First-principles data

With HSE06, we obtain for Mn incorporated on the Re sublattice in BaReF6 [R-3m] (1 in 8) (remark: doubtful) a calculated widest gap near the Fermi level of 2.161 eV.

With LDA, we obtain for Al incorporated on the B sublattice (site 1 of 2) in BS2 [P2_1/c] (1 in 16) a calculated widest gap near the Fermi level of 2.037 eV and a calculated gap between filled and empty levels of 2.037 eV.

Calculations on HfS3 [P2_1/m] with CAM-B3LYP yield a calculated widest gap near the Fermi level of 4.710 eV and a calculated gap between filled and empty levels of 4.710 eV. Measurements on it find a band gap of 2.45 eV (monoclinic P2_1/m, single crystal, UV-VIS absorption).

Calculations on Si substituting for Ru in Ba2LaRuO6 [P-1] (1 in 4) with PBE0 (remark: not the ground state) yield a calculated widest gap near the Fermi level of 1.207 eV, a net spin moment of the cell of 8 μB and a largest spin moment on one atom of 1.863 μB.